Computed values

Compound	Space group	Case	Method	Remark	Calculated band-gap energy [eV]	experimental value
O2SeZnZr	P4/mmm, tetragonal	in the CdZrO2Se lattice	DFT-LDA	-	0.00	-
wurtzite ZnS	P63mc	-	GGA-PBEsol	-	2.15	band gap = 3.91 eV (2H, 2 K, gap at Gamma)
C2NbTa	Imma, orthorhombic	-	GGA-PBEsol	-	0.00	-
Hf4N5Zr	R-3m, rhombohedral	ε_biax = +1% in the (010) plane	GGA-PBE	-	0.00	-
AsIn8P7	Cm, monoclinic	-	HSE06@PBE	-	1.12	-
HfO4Zr	Pc, monoclinic	-	GLLB-SC	-	7.11	-
K2GeBr6	Fm-3m	-	GGA-PBE	-	0.62	-
CoCuPt	P3m1, trigonal	ε_biax = -1.6% in the (0001) plane	GGA-PBE	-	0.00	-
Cu5Mo2Ti3	P3m1, trigonal	at p = 10 GPa	GGA-PBEsol	-	0.00	-
BaGa2O4	Cc	on the lattice of PbGa2O4	GGA-PBEsol	-	3.03	-
GeSi	P63mc, hexagonal	-	GGA-PBEsol	-	0.27	Si0.5Ge0.5 (alloy, amorphous): optical gap = 1.45 eV (film, hydrogenated a-Si,Ge:H, about 50 at.% Ge, glow discharge, Tauc plot)
Ba2O6TiZr	Amm2, orthorhombic	+0.5% [100] uniaxial strain	GGA-PBE	-	2.75	unstrained Ba2O6TiZr (alloy, Pm-3m): band gap = 3.3 eV (diffuse reflectance)
orthorhombic N2SiZn	Pna21, orthorhombic	-	HSE06@PBE	-	4.94	-
ZrSn3S8	R-3m	-	HSE06@PBE	-	1.49	-
GaIn3SSe3	P3m1, trigonal	-	PBE+rVV10L	-	0.40	-
FeTe	Cmcm, orthorhombic	-	r2SCAN meta-GGA	not the ground state	0.00	-